Simulation summary

Crystal  Space group  Theory  Compression modulus [GPa]  measured
MgTaN₂  R-3m, No. 166  DFT-HSE06  240  -
Cu5Si  P-62m  PET-MAD-S 1.6 (machine-learned potential)  147  -
MgZnSn2O6  Imm2  DFT-PBEsol  82  -
Sr₂SbBr  I4₁/amd, No. 141  PET-OMAD-S (machine-learned potential)  28  -
TiPt2  Immm  DFT-HSE06  238  -
ordered AlP₀.₈Sb₀.₂  I-4, No. 82  PET-MAD-S 1.6 (machine-learned potential)  71  -
TiNiSi  P6₃mc, No. 186  PET-OMat-S (machine-learned potential)  162  -
Ag₂HfWO₆  R-3, No. 148  PET-OMAD-S (machine-learned potential)  182  -
SrAgRhH₆  F-43m, No. 216  DFT-PBEsol  56  -
YCuS₂  P-42₁m, No. 113  DFT-HSE06  80  -
ordered Hf₀.₅Ti₀.₅O₂  I4₁/amd, No. 141  PET-OMAD-S (machine-learned potential)  201  Hf0.5Ti0.5O2 (columbite-type (alpha-PbO2), disordered cations, Pbcn): bulk modulus 147 GPa (ceramic, 300 K, high-pressure x-ray diffraction)
RbNaPtF₆  P312, No. 149  DFT-PBEsol  22  -
HfZr₄Cu  P4/mmm, No. 123  DFT-PBEsol  107  -
TiNb₂V₂N₅  P3m1, No. 156  PET-OMAD-S (machine-learned potential)  293  -
Ca₂Ni₃Sn  R-3m, No. 166  DFT-PBEsol  91  -
Rb₂Li₂SeTe  P4mm, No. 99  PET-MAD-S 1.6 (machine-learned potential)  22  -